Formula, Space group, Case, Theory, Remark, Calculated minimum vertical band gap [eV], experiment
In7NP6, I-4m2, -, DFT-HSE06, -, 0.909, -
double perovskite Sr₂AlTaO₆, Fm-3m, under biaxial strain of +1% in the (110) plane, optB88-vdW, -, 3.617, -
orthorhombic tridymite (SiO₂), C222₁, under biaxial strain of +2% in the (100) plane, HISS, -, 8.213, "unstrained SiO2 (P42/mnm): optical gap = 8.75 eV (single crystal, 290 K, optical absorption threshold)"
SrC₂-II, C2/c, -, HISS, -, 4.430, -
Cd2ZnTe3, P3m1, -, SCAN, -, 0.940, -
SnSi5C6, P31m, -, DFT-PBEsol, -, 2.304, -
MgGeP2, P-4m2, "-1.5% uniaxial strain along [100], other dimensions held", DFT (LDA), doubtful: the gap is so narrow that the bands may be crossed or inverted, 0.086, "unstrained MgGeP2 (sphalerite, F-43m): band gap = 2.0 eV"
Sc2InN3, P-3m1, "+1% uniaxial strain along [0001], other dimensions held", DFT-HSE06, -, 3.278, -
CaLaAgSe₃, P2₁/m, cell parameters taken from CaLaAgTe₃, DFT-HSE06, -, 2.234, -
Rb₂FCl, R-3m, -, DFT-PBEsol, -, 4.840, -
GaVO4, Cmcm, -, rMGGAC, -, 3.891, -
RaSr₂Se₃, P-3m1, -, M05-2X, -, 5.686, -